DFT results

formula	symmetry	case	theory	remark	result	experimental value
ruthenium dioxide (RuO2)	P4_2/mnm, No. 136	-1.5% (001) biaxial strain	PET-MAD-S 1.6 (machine-learned potential)	-	volume per atom 10 Å^3/atom	unstrained RuO2 (P42/mnm): volume 10.45 Å³/atom (diffraction)
vacancy-ordered double perovskite cesium hexabromostannate	-	-	DFT-PBEsol	without LO-TO splitting	highest-frequency Γ mode without LO–TO splitting 206 cm^-1	highest zone-centre phonon 222 cm⁻¹ (298 K, nu3 (t1u) mode)
Nb2SC MAX phase	-	-	DFT-r2SCAN	-	average DOS within approximately ±0.2 eV of the Fermi level 0.421 states/eV per atom	-
6H-silicon carbide	-	initial symmetry P63mc, configuration 2	PET-OMat-S (machine-learned potential)	-	lattice thermal conductivity perpendicular to the c axis at 300 K 360.0 W/m·K	thermal conductivity 490 W/(m K) (6H, single crystal, in the basal plane, 300 K, high purity)
half-Heusler NbFeBi	-	-	DFT (LDA)	-	orientationally averaged effective hole mass (harmonic average) 0.932 m₀; arithmetic mean of the Voigt and Reuss shear moduli 63.58 GPa; E_VRH 169.9 GPa; single-crystal elastic constant C11 315.9 GPa; single-crystal elastic constant C12 101.3 GPa	-
zinc selenide (ZnSe)	-	+2% (110) biaxial strain	DFT (LDA)	-	volume per atom 23 Å^3/atom	unstrained ZnSe (F-43m): volume 22.76 Å³/atom (diffraction)
Ca2PI	R-3m, No. 166	-	DFT-PBEsol	without LO-TO splitting	highest-frequency Γ mode without LO–TO splitting 255 cm^-1	-
MoGeSi	I4mm, No. 107	-	DFT-r2SCAN	doubtful	basal-plane resistivity due to electron-phonon scattering at 300 K 19.92 μΩ·cm; c-axis ρe-ph at 300 K 14.55 μΩ·cm; EPC constant λ 0.080; conduction-electron mean free path at 300 K 37.28 nm	-